{"formula": "alpha-GeTe", "case": "neutral Ge vacancy defect, (0001)-oriented, in-plane biaxial strain of -1.5%, supercell size 32 atoms", "xc": "PBEsol", "calculated width of the largest electronic gap close to E_F [eV]": 0.286, "calculated occupied-unoccupied gap [eV]": 0.000, "measured": "undoped GeTe (distorted rock salt, R3m): band gap 0.6 eV"}
{"formula": "WMo5", "sg": "P2/m", "xc": "PBEsol", "density of states within about 0.2 eV of the Fermi energy [states/eV per atom]": 0.588}
{"formula": "ScAl3O6", "sg": "R3", "case": "N substitutional on O (site 1 of 2), 1 out of 24", "xc": "HSE06", "calculated width of the largest electronic gap close to E_F [eV]": 3.601, "calculated occupied-unoccupied gap [eV]": 3.033, "net spin magnetic moment per cell [μ_B]": 1, "maximum atom-resolved spin moment [μ_B]": 0.603}
{"formula": "TaVTeSe7", "sg": "P1", "xc": "TPSS", "magnetization M [μB per atom]": 0.07}